Calculated properties

At the DFT (r2SCAN) level, monoclinic Ba<sub>3</sub>TeO<sub>6</sub> in P2<sub>1</sub>/c, #14 shows a cell volume per atom of 17.1 Å³ per atom.
According to DFT (r2SCAN), tetragonal Cd<sub>3</sub>SiAs<sub>2</sub>S<sub>2</sub> in P-4m2, #115 has a cell volume per atom of 24.8 Å³ per atom.
At the DFT (r2SCAN) level, K2Ca9Ni6Ru18P24 in C222 shows a cell volume per atom of 17.0 Å³ per atom.
According to DFT (r2SCAN), HfRuSb in F-43m has a cell volume per atom of 20.7 Å³ per atom.
According to DFT (r2SCAN), orthorhombic Sr<sub>2</sub>Al<sub>2</sub>O<sub>5</sub> in Ima2, #46 has a cell volume per atom of 12.4 Å³ per atom.
At the DFT (r2SCAN) level, trigonal RbZr<sub>2</sub>Ir<sub>3</sub>Pd<sub>2</sub>Al<sub>2</sub>As<sub>2</sub> in P-3m1, #164 shows a cell volume per atom of 18.9 Å³ per atom.
According to r2SCAN+rVV10, tetragonal Ca<sub>4</sub>Sn<sub>3</sub>Te<sub>7</sub> in I4/mmm, #139 has a cell volume per atom of 32.0 Å³ per atom.
As measured, BaSi (Cmcm) has a volume of 30.97 Å³/atom (diffraction). At the DFT (r2SCAN) level, orthorhombic BaSi in P2<sub>1</sub>2<sub>1</sub>2<sub>1</sub>, #19 shows a cell volume per atom of 31.4 Å³ per atom.
At the r2SCAN+rVV10 level, trigonal Y<sub>2</sub>Mn<sub>3</sub>Te<sub>3</sub>O<sub>18</sub> in P321, #150 shows a cell volume per atom of 12.3 Å³ per atom.
At the r2SCAN+U level, orthorhombic Rh<sub>2</sub>Mo<sub>3</sub>O<sub>12</sub> in Pbcn, #60 shows a cell volume per atom of 16.2 Å³ per atom.
At the r2SCAN+rVV10 level, monoclinic CdIn<sub>2</sub>SnN<sub>4</sub> in Pc, #7 shows a cell volume per atom of 15.5 Å³ per atom.
At the DFT (r2SCAN) level, orthorhombic Ba1 N2 Ti1 in Cmce, no. 64 shows a cell volume per atom of 17.8 Å³ per atom.